Simulation summary

crystal  space group  system  experiment  functional  remark  mean atomic volume [A^3/atom]
Cd5Hg2Te7  R3m  -  -  r²SCAN  -  35.4
ScMn2Ge4  I4/mmm  -  -  r2SCAN+rVV10  -  16.3
Hf6SiGe5  C2  -  -  GAM  -  17.5
B10N8AsP  C222  -  -  GFN1-xTB (tight binding)  -  7.1
Sr3GeO  Pnma  under an applied pressure of 4 GPa  Sr3GeO (Pnma) at ambient pressure: volume 25.73 Å³/atom (diffraction)  LDA  -  22.8
ordered Hg0.2Zn0.8S0.4Te0.6  R3m  biaxially strained by -1% in the (0001) plane  -  r²SCAN  -  25.7
TaNiSi2  Cmcm  -  -  PBEsol  doubtful: it relaxed to a cell whose proportions differ from the given one's by over 8%  13.4
Ca3PBrCl2  P4/mmm  -  -  HSE06  -  27.4
CuAuAl2Se4  I-4  under an applied pressure of 2 GPa  -  SevenNet-0+D3(BJ) (machine-learned potential)  -  22.2
Hg2MgSSe2  P-3m1  -  -  PBEsol  doubtful  21.4
Rh5Ge  C2/m  under an applied pressure of 6 GPa  -  PBEsol  -  13.3
Ir3RhPt2  P3m1  -  -  LDA  -  14.2